Simulation summary

crystal & symmetry & case & functional & remark & result & expt. \\
\hline
FeNiB2 & Pmn21 & -1.5% uniaxial strain along [100] & LDA & - & average DOS within approximately ±0.2 eV of the Fermi level 0.509 states/eV per atom & - \\
ordered Sn$_{0.5}$Si$_{0.5}$O$_2$ & C2, no. 5 & (010) plane strained biaxially by +2.4% & PBE & - & electron effective mass 0.64 m₀ & - \\
F$_6$LaLu & P2/m, no. 10 & - & PBE0 & - & theoretical E$_g$ 9.92 eV & - \\
Zr3C2N & P6322 & - & r2SCAN+D3(BJ)-ATM & - & average DOS within approximately ±0.4 eV of the Fermi level 0.282 states/eV per atom & - \\
Se$_6$TeW & - & 2D sheet & PBE & - & average DOS within approximately ±0.2 eV of the Fermi level 0.606 states/eV per atom & - \\
hafnium oxide (HfO$_2$) & C2/m, no. 12 & (100) plane strained biaxially by -0.8% & vdW-DF2 & - & electron effective mass 2.22 m₀ & - \\
AuPd & R$\bar{3}$m, no. 166 & (0001) plane strained biaxially by +1.5% & revPBE & - & average DOS within approximately ±0.2 eV of the Fermi level 0.634 states/eV per atom; avg. Fermi velocity v$_F$ 4.942 10⁵ m/s; energy difference ΔE with respect to the unstrained lattice 4.883 meV atom⁻¹; average in-plane stress (tensile positive) 2.873 GPa & - \\
titanium (Ti) & P6/mmm, no. 191 & - & PBEsol & - & density of states at the Fermi energy 0.912 states/eV per atom & - \\
ordered SnS$_{1.25}$Se$_{0.75}$ & Pm, no. 6 & Pm ordering, 54% unlike pairs & PBE+D3(BJ) & - & energy measured from that of the Pm ordering with an unlike-pair fraction of 50% 0.134 meV atom⁻¹ & - \\
CoRh & R$\bar{3}$m, no. 166 & - & LDA & not the ground state & volume per atom 11.8 A^3/atom & - \\
Cu2InGaO4 & P-3m1 & - & PBE+U & doubtful & hole effective mass m$_h$* harmonically averaged over directions 2.191 m₀ & - \\
MgCoO2 & Pmc21 & -0.75% biaxial strain in the (001) plane & PBEsol & - & a-axis length 3.213 Å; b 5.510 Å; unit-cell parameter c 5.189 Å; ρ 4.167 g/cm³; mean NN distance 1.945 Å; minimum first-shell distance around O 1.941 Å & - \\
GaAl3As4 & Pm & - & GW (G0W0@PBE) & - & theoretical E$_g$ (direct) 1.803 eV & Ga0.25Al0.75As (alloy, F-43m): smallest direct gap 2.42 eV (300 K, Schottky barrier photoresponse) \\
hcp magnesium & P6$_3$/mmc, no. 194 & (10$\bar{1}$0) plane strained biaxially by +3% & PBEsol & - & theoretical E$_g$ 0.00 eV & unstrained Mg (hex, P63/mmc): band gap 0 eV (a metal, no gap) \\
niobium nitride (NbN) & P6$_3$mc, no. 186 & - & LDA & - & volume per atom 12.5 A^3/atom & NbN (Fm-3m): volume 10.47 Å³/atom (diffraction) \\
In$_6$N$_5$P & P3m1, no. 156 & - & GFN1-xTB (tight binding) & without LO-TO splitting & maximum zone-center phonon frequency (no LO-TO splitting) 438 cm^-1 & - \\